Calculated properties

Within HSE06, Al2Mo3O8 (P63mc) is found to have a calculated direct gap Eg^dir of 1.29 eV and a calculated Eg (with SOC) of 1.12 eV. Ga2ZnGeN4 (I-4, tetragonal) was studied in HSE06, where its calculated direct gap Eg^dir equals 2.87 eV. Experimentally, Ga2ZnGeN4 (alloy, P63mc) has a band gap of 3.02 eV. GaCdAsS (Pmn21, orthorhombic) was studied in HSE06, where its calculated direct gap Eg^dir equals 1.56 eV. Within r2SCAN0, Re2CaO8 (P-3, trigonal) is found to have a calculated direct gap Eg^dir of 7.01 eV, a crystal density of 4.97 g cm⁻³ and a formation energy ΔEcp relative to the most competing phases of -163 meV/atom. Experiment gives Re2CaO8 (phase not stated) a density of 4.94 g/cm³.